First-principles data

* rubidium in Fm3̄m: r2SCAN mean atomic volume 95.4 Å³ per atom; vs experiment: Rb (Im-3m): volume 88.56 Å³/atom (90 K, diffraction)
* AlB₂N₂P in P3m1, under biaxial strain of -2% in the (0001) plane: MACE-MPA-0 (machine-learned potential) mean atomic volume 9.4 Å³ per atom
* titanium dibromide in Fm3̄m: MS2 mean atomic volume 24.9 Å³ per atom
* Mg₄SiGe in P4/mmm: LDA mean atomic volume 20.7 Å³ per atom
* MoPt in Pmma: PET-OMAD-S (machine-learned potential) mean atomic volume 14.9 Å³ per atom
* zincblende indium phosphide, ε_[001] = +1.5%, uniaxial: rev-vdW-DF2 mean atomic volume 26.5 Å³ per atom; vs experiment: unstrained InP (F-43m): volume 25.03 Å³/atom (diffraction)
* GeC7 in P-43m: r2SCAN mean atomic volume 7.2 Å³ per atom
* O3-NaScO₂, under biaxial strain of -1% in the (0001) plane: PBEsol mean atomic volume 11.4 Å³ per atom; vs experiment: unstrained NaScO2 (R-3m): volume 11.77 Å³/atom (diffraction)
* lithium zirconium nitride in P3̄m1, under biaxial strain of -0.8% in the (0001) plane: PBEsol mean atomic volume 9.9 Å³ per atom
* LiMgPdSn in F4̄3m: PET-OMAD-S (machine-learned potential) mean atomic volume 16.6 Å³ per atom; vs experiment: volume 16.54 Å³/atom (diffraction)
* fluorite-type lanthanum dihydride: r2SCAN mean atomic volume 15.2 Å³ per atom; vs experiment: volume 15.00 Å³/atom (diffraction)
* Ti₃NbN₄ in Pm3̄m: PET-OMat-S (machine-learned potential) mean atomic volume 10.0 Å³ per atom
* Ga₂AlAs₃ in Imm2: PBEsol mean atomic volume 22.8 Å³ per atom
* rock-salt ZrC in Fm-3m, +3% uniaxial strain along [110]: MACE-MPA-0 (machine-learned potential) mean atomic volume 13.4 Å³ per atom; vs experiment: unstrained ZrC (Fm-3m): volume 12.98 Å³/atom (298 K, diffraction)
* KTaO3 in Pm-3m: LAK mean atomic volume 12.9 Å³ per atom; vs experiment: volume 12.69 Å³/atom (298 K, diffraction)
* B2 TaMo: revPBE mean atomic volume 17.0 Å³ per atom
* MgZn₂O₃ in I4/mmm, ε_[001] = -0.75%, uniaxial: rigid-ion Morse (force field) mean atomic volume 9.2 Å³ per atom
* boron nitride in P6₃/mmc: PBE+rVV10L mean atomic volume 5.4 Å³ per atom; vs experiment: BN (F-43m): volume 5.91 Å³/atom (diffraction)
* HgMgS₂ in R3m: LDA mean atomic volume 23.2 Å³ per atom
* Li4BrCl3 in Pm-3m: PBE mean atomic volume 18.1 Å³ per atom
* In₂SbAs in P4̄m2: PET-OMAD-S (machine-learned potential) mean atomic volume 31.4 Å³ per atom
* TiHfCN in P4/mmm: r2SCAN mean atomic volume 11.0 Å³ per atom
* TiCu₂Al in Fm3̄m, 4 GPa: r2SCAN mean atomic volume 13.1 Å³ per atom; vs experiment: TiCu2Al (Fm-3m) at ambient pressure: volume 13.66 Å³/atom (diffraction)
* NbW₂ in I4/mmm: r2SCAN mean atomic volume 16.5 Å³ per atom
* rutile tin dioxide in P4₂/mnm: PBEsol mean atomic volume 12.2 Å³ per atom; vs experiment: volume 11.92 Å³/atom (diffraction)
* cesium peroxide in Immm: PET-MAD-S 1.6 (machine-learned potential) mean atomic volume 26.2 Å³ per atom; vs experiment: volume 26.11 Å³/atom (diffraction)
* NaAlGe in P4/nmm: PBE mean atomic volume 21.8 Å³ per atom; vs experiment: volume 21.46 Å³/atom (diffraction)
* K₄BeSb₂ in R3̄m: PET-OMat-S (machine-learned potential) mean atomic volume 41.3 Å³ per atom
* cadmium oxide in Fm3̄m: BLYP mean atomic volume 14.2 Å³ per atom; vs experiment: volume 12.95 Å³/atom (diffraction)
* L11 PtCu in R-3m, at 10 GPa: EAM (force field) mean atomic volume 12.2 Å³ per atom
* Janus SnSSe in P3m1, under biaxial strain of +1% in the (0001) plane: PBEsol+D3(BJ) mean atomic volume 22.6 Å³ per atom
* wurtzite indium nitride in P6₃mc: PBEsol mean atomic volume 15.5 Å³ per atom; vs experiment: volume 15.39 Å³/atom (diffraction)